Simulation summary

Li2CdSiTeSe3 (space group No. 8)
functional: DFT (PBEsol)
mean high-frequency relative permittivity: 6.365
directionally averaged long-wavelength refractive index: 2.523

CsAuS(100) surface (space group No. 63), 10.4 Å film
functional: DFT (PBEsol)
surface energy: 0.2 J m⁻²

KYGeS4 (space group No. 4), neutral S vacancy defect (site 1 of 4), 28-atom cell
functional: TPSSh
computed largest eigenvalue gap in the neighborhood of the Fermi level: 2.836 eV
computed energy separation between the highest filled and lowest empty states: 2.836 eV
expt.: undoped KYGeS4 (P21): band gap = 3.15 eV

PtAg3 (space group No. 221), Lu substitutional on Pt, 1 in 8
functional: BEEF-vdW
near-Fermi-level density of states (DOS, window half-width ≈ 0.4 eV): 0.318 states/eV per atom